First-principles data

We ran DFT (LDA) on orthorhombic CoNiGeSi (#31) and found that its calculated band gap is 0.0 eV.
We ran HSE03 on Mo3InTe3 (P63/m) and found that its calculated band gap is 0.0 eV. When it is measured, the band gap is 0 eV (a metal, no gap).
When beta-Si3N4 (P63/m) is calculated with PBE0+D3(BJ), the calculated band gap is 6.5 eV. When Si3N4 (amorphous) is measured, the band gap is 5.0 eV (stoichiometric).
We ran DFT (LDA) on Cd5ZnS5Se (P2) (-3% uniaxial strain along [001]) and found that its calculated band gap is 0.8 eV.
When rhombohedral Tl3AsS3 (#160) (at 1.5 GPa) is calculated with DFT-PBE, the calculated band gap is 0.9 eV.
We ran DFT-PBE on tetragonal WTiO4 (#119) (-2% biaxial strain in the (001) plane) and found that its calculated band gap is 0.0 eV.
When rhombohedral CoPdSi4 (#166) (-1% uniaxial strain along [0001]) is calculated with rSCAN, the calculated band gap is 0.0 eV.
When cubic Laves phase TiCo2 (-1.5% uniaxial strain along [001]) is calculated with DFT-PBEsol, the calculated band gap is 0.0 eV.
We ran DFT-PBEsol on rhombohedral CuZn3SbO6 (#167) and found that its calculated band gap is 0.0 eV.
When rhombohedral V3S2 (#155) (on the lattice of Ni3S2) is calculated with DFT (LDA), the calculated band gap is 0.0 eV.
When a 2D sheet of ordered PbTe0.5Se0.5 is calculated with HSE06@PBE, the calculated band gap is 1.4 eV.
When hexagonal Ga2AlN3 (#186) is calculated with HSE06@PBE, the calculated band gap is 3.8 eV. In experiments on Ga2AlN3 (alloy, P63mc), the band gap is 4.09 eV (film, photoluminescence peak).
We ran WC on orthorhombic ordered W0.75Mo0.25O3 (#25) and found that its calculated band gap is 0.3 eV.
We ran PBE0 on trigonal ordered Ge0.75Si0.25 (#156) (+1.5% biaxial strain in the (0001) plane) and found that its calculated band gap is 1.3 eV.
When MgZn5S6 (Cm) is calculated with HSE06@PBE, the calculated band gap is 3.3 eV.
When ZnO (at 20 GPa) is calculated with HSE06@PBE, the calculated band gap is 2.8 eV. Measurements on ZnO (wurtzite, P63mc) at ambient pressure find a band gap of 3.37 eV (bulk).
When monoclinic GaAl2N3 (#8) (-0.75% biaxial strain in the (010) plane) is calculated with HSE06@PBE, the calculated band gap is 4.8 eV. In the lab, GaAl2N3 (alloy, P63mc) shows a band gap of 4.87 eV (film, optical transmittance and reflectance).
When trigonal InGa2Sb2As (#156) (at 6 GPa) is calculated with DFT-PBEsol, the calculated band gap is 0.2 eV.
We ran r2SCAN0 on monoclinic ordered Mg0.2Zn0.8O (#12) (-0.5% biaxial strain in the (001) plane) and found that its calculated band gap is 4.4 eV. Experiment gives Mg0.2Zn0.8O (alloy, wurtzite, P63mc) an optical gap of 3.75 eV (film, 300 K, nominal composition, Mg fraction 0.1725 by EDX, Tauc plot of absorption).
We ran B3LYP on zinc blende ScN and found that its calculated band gap is 4.1 eV. As measured, ScN (Fm-3m) has a band gap of 0.9 eV.
We ran GW (G0W0 from PBE) on monoclinic ZrPtS4 (#10) (+2% uniaxial strain along [010]) and found that its calculated band gap is 1.2 eV.
We ran SCAN on monoclinic InGa2P3 (#9) and found that its calculated band gap is 1.8 eV.
We ran PBEsol0 on GeSn2N4 (Pm) and found that its calculated band gap is 2.2 eV.
We ran HSEsol on hexagonal CdS (#186) (on the lattice of CdSe) and found that its calculated band gap is 1.6 eV. In experiments on unstrained CdS (P63mc), the band gap is 2.4 eV (295 K).